Computed values

Formula & Space group & Case & measured & Method & Remark & Cell volume per atom [Å³ per atom] \\
\hline
Lu2S2Te & Immm, no. 71 & - & - & DFT-PBEsol & - & 27.2 \\
Ag3VTe4 & P-43m, no. 215 & - & - & TM & - & 30.5 \\
MgCdSSe & P3m1, no. 156 & - & - & DFT (LDA) & - & 24.5 \\
Sc4HfTiIn6 & I4/mmm & +0.75% biaxial strain in the (001) plane & - & PET-OMat-S (machine-learned potential) & - & 22.0 \\
Pb2Si3 & C2/m, no. 12 & - & - & DFT-r2SCAN & - & 27.0 \\
RuAl2 & Fddd, no. 70 & - & - & rev-vdW-DF2 & - & 14.0 \\
cobalt disilicide (CoSi2) & Cmce, no. 64 & - & CoSi2 (Fm-3m): volume = 12.87 Å³/atom (diffraction) & r2SCAN+SOC & - & 12.2 \\
Nb5C2N3 & P-6m2, no. 187 & - & - & DFT-r2SCAN & - & 11.1 \\
Hf2ZrTiO8 & Cmm2, no. 35 & +1.2% biaxial strain in the (001) plane & - & DFT-HSE06 & - & 12.2 \\
Ba7SrO8 & P-6m2, no. 187 & - & - & PET-OMAD-S (machine-learned potential) & - & 19.7 \\
Zn2CdHgS3Se & Amm2 & +1.5% biaxial strain in the (100) plane & - & DFT-HSE06 & - & 23.9 \\
Cd2HgZnS4 & P3m1, no. 156 & - & - & DFT-PBEsol & - & 23.4 \\
Pb3Ge5 & Amm2 & - & - & DFT-r2SCAN & - & 29.5 \\
SrCaHgGe & I-4m2 & - & - & MS-B86bl & - & 28.1 \\
KAuF4 & I4/mcm & - & volume = 17.01 Å³/atom (diffraction) & SevenNet-l3i5 (machine-learned potential) & - & 18.4 \\
PtIn & R-3m, no. 166 & - & - & DFT-HSE06 & - & 17.6 \\
In3AlN3Sb & P3m1, no. 156 & - & - & HISS & - & 17.7 \\
B5N4P & I-4 & - & - & PET-OMAD-S (machine-learned potential) & - & 7.0 \\
PtSnTe3S & P3m1, no. 156 & -1% uniaxial strain along [11-20] & - & SCAN+rVV10 & - & 25.5 \\
Na2GaI3 & Immm, no. 71 & - & - & DFT-r2SCAN & - & 34.7 \\
BaSnF6 & R-3 & - & - & DFT (LDA) & - & 13.6 \\
Sc4Zr3TiIn4 & C2/m, no. 12 & - & - & DFT-PBEsol & - & 21.4 \\
InGeSbI6 & P312 & - & - & r2SCAN+SOC & - & 43.0 \\
SnP2 & Pa-3, no. 205 & - & - & PET-OMAD-S (machine-learned potential) & - & 20.8 \\
CsZn2BO3Cl2 & R32 & -1.5% biaxial strain in the (0001) plane & - & DFT-HSE06 & - & 23.1 \\
HfZrBi & I4/mmm, no. 139 & - & - & DFT-HSE06 & - & 23.3 \\
Zn2Sn2S3Se & Cm & - & - & DFT-r2SCAN & doubtful: it relaxed to a cell whose proportions differ from the given one's by over 8% & 27.3 \\
CdSbP & C2, no. 5 & - & - & DFT (LDA) & - & 25.3 \\
Cd2OS & I-42d, no. 122 & - & - & DFT-HSE06 & - & 20.3 \\
Co7Al & Fm-3m, no. 225 & -0.75% uniaxial strain along [001] & - & MEAM (force field) & - & 11.9 \\
NaAgTiF6 & P312 & - & - & AM05 & - & 15.3 \\
tin monoxide (SnO) & Pca21, no. 29 & at 4 GPa & SnO (P4/nmm) at ambient pressure: volume = 17.48 Å³/atom (diffraction) & r2SCAN+rVV10 & doubtful: the cell's symmetry or starting geometry may have kept it from a lower structure & 16.0 \\